Computed values

Formula	Space group	System	Method	Remark	Result	measured
monoclinic NbO8V2W	#10	-1% axial strain in the [100] direction	PET-OMat-S (machine-learned potential)	doubtful: it relaxed to a cell whose proportions differ from the given one's by over 8%	mean atomic volume 11.5 Å3/atom	-
rhombohedral InO6ScZn3	#160	+3% axial strain in the [11-20] direction	r2SCAN meta-GGA	-	length of lattice vector a 3.372 Å; lattice parameter c 41.41 Å; D_calc 5.396 g/cm³; mean nearest-neighbour (NN) spacing 1.992 Å; smallest first-neighbour distance of zinc 1.935 Å; largest Zn–ligand distance in the first coordination shell 2.060 Å	-
tetragonal F4MnNa2	#139	-	r²SCAN+rVV10	-	net magnetic moment μ 0.00 μ_B/atom	-
CuCrTiS4	Imma	+1% biaxial strain in the (100) plane	r2SCAN meta-GGA	-	mean density of states in a window of roughly ±0.4 eV centred on EF 0.158 states/eV per atom; spin polarization near the Fermi level 20.78 %; largest on-site spin moment 2.995 Bohr magnetons; strain energy 1.822 meV atom⁻¹; half-trace of the in-plane stress tensor (compression negative) 1.769 GPa	-
orthorhombic CsGaOSe	#25	P = 2 GPa	GGA-PBEsol	-	mean density of states in a window of roughly ±0.2 eV centred on EF 0.219 states/eV per atom; average electron speed at the Fermi level 3.461 10⁵ m/s	-
trigonal In4S3Se	#156	-	PBE+D3(BJ)	-	incompressibility 29 GPa	-
molybdenum(IV) telluride	-	2D slab	HSEsol	-	computed smallest direct gap 1.718 eV	-
orthorhombic Sb2Se3	Pnma	-1.5% biaxial strain in the (100) plane	r²SCAN+D3(BJ)	-	strain energy 3.027 meV atom⁻¹; half-trace of the in-plane stress tensor (compression negative) -1.156 GPa	-
hexagonal Ga2GeMnO6	#187	-	GGA-PBEsol	-	ΔEf -1.58 eV per atom	-
trigonal B2GaN2P	#156	-	SCAN	-	ΔEf -0.47 eV per atom	-
WO3	Pm-3m	-0.5% biaxial strain in the (001) plane	r2SCAN meta-GGA	without LO-TO splitting	highest-frequency Γ mode without LO–TO splitting 608 1/cm	-
hexagonal SeTe3W2	#187	-	DFT-LDA	without LO-TO splitting	highest-frequency Γ mode without LO–TO splitting 279 1/cm	-
tetragonal MgO2Zn	#123	+2% axial strain in the [100] direction	HSE06 hybrid DFT	-	computed smallest direct gap 4.782 eV	MgO2Zn (alloy, P63mc): band gap = 4.5 eV (film)
KFeSe2	C2/c	+1.5% biaxial strain in the (001) plane, other dimensions held	GGA-PBEsol	-	mean nearest-neighbour (NN) spacing 2.569 Å; smallest first-neighbour distance of selenium 2.312 Å; largest Se–ligand distance in the first coordination shell 2.321 Å	-
trigonal Be3Cd3SSe5	#156	(0001)-plane biaxial strain: -4.5%, cell clamped out of plane	PBEsol+D3	-	computed smallest direct gap 0.665 eV	-
Mg2Pb	Fm-3m	-	r2SCAN meta-GGA	-	length of lattice vector a 6.823 Å; D_calc 5.349 g/cm³; mean nearest-neighbour (NN) spacing 2.954 Å	a = 6.799 Å (antifluorite), density = 5.1 g/cm³ (antifluorite)
monoclinic Ga3N4Sc	#6	-	r2SCAN meta-GGA	-	electron effective mass 0.22 m_0	-
MoO6W	-	2D slab, biaxially strained in plane by -1.5%	HSE03	doubtful	EA 7.26 eV	-
tetragonal BaNbO6SrZr	#99	-1.2% (100) biaxial strain	PET-OMAD-S (machine-learned potential)	-	mean atomic volume 13.6 Å3/atom	-
tetragonal GeLaO8SiTa	#119	-	r2SCAN meta-GGA	-	mean atomic volume 12.3 Å3/atom	-
rhombohedral GeSi3Sn	#160	-	GFN1-xTB (tight binding)	without LO-TO splitting	highest-frequency Γ mode without LO–TO splitting 506 1/cm	-
PVO3	P4mm	at 5 GPa	SCAN	-	net magnetic moment μ 0.25 μ_B/atom	-
2H-stannic sulfide	#164	-2% axial strain in the [11-20] direction	PBE+D3(BJ)	-	length of lattice vector a 3.665 Å; lattice parameter c 5.838 Å; D_calc 4.526 g/cm³; mean nearest-neighbour (NN) spacing 2.569 Å; smallest first-neighbour distance of tin 2.569 Å; largest Sn–ligand distance in the first coordination shell 2.594 Å	unstrained SnS2 (CdI2 type (C6), P-3m1): a = 3.645 Å; unstrained SnS2 (P-3m1): density = 4.49 g/cm³
Zr2HfTaGe4	Pmmm	+0.5% biaxial strain in the (010) plane	GGA-PBE	-	mean atomic volume 18.7 Å3/atom	-
hexagonal ferrous telluride	-	-1% axial strain in the [0001] direction	MACE-MPA-0 (machine-learned potential)	-	strain energy 0.634 meV atom⁻¹; axial stress under uniaxial loading (tensile positive) -1.111 GPa	-
orthorhombic tridymite (SiO2)	C2221	+1.5% uniaxial strain along [010]	CHGNet 0.3.0 (machine-learned potential)	-	strain energy 0.552 meV atom⁻¹; axial stress under uniaxial loading (tensile positive) 0.343 GPa	-
TiW2NbSi4	Pmm2	-	SevenNet-l3i5 (machine-learned potential)	-	incompressibility 155 GPa	-
monoclinic Ag2Ni3Sn2	#12	-1.5% axial strain in the [010] direction	rSCAN	-	mean atomic volume 16.9 Å3/atom	-
rhombohedral Ag2NbO6Ta	#146	+2.4% (0001) biaxial strain	GGA-PBEsol	-	computed smallest direct gap 1.944 eV	-
tetragonal O6ScSr2V	#123	-	WC	doubtful: it includes the strain energy of another functional's geometry	ΔEf -3.22 eV per atom	-
tetragonal AlP2Sb	#115	-	revPBE	-	mean density of states in a window of roughly ±0.2 eV centred on EF 0.355 states/eV per atom; average electron speed at the Fermi level 5.041 10⁵ m/s	-
tetragonal CdKSb	#129	+3% (001) biaxial strain	PET-OMat-S (machine-learned potential)	-	mean atomic volume 34.5 Å3/atom	-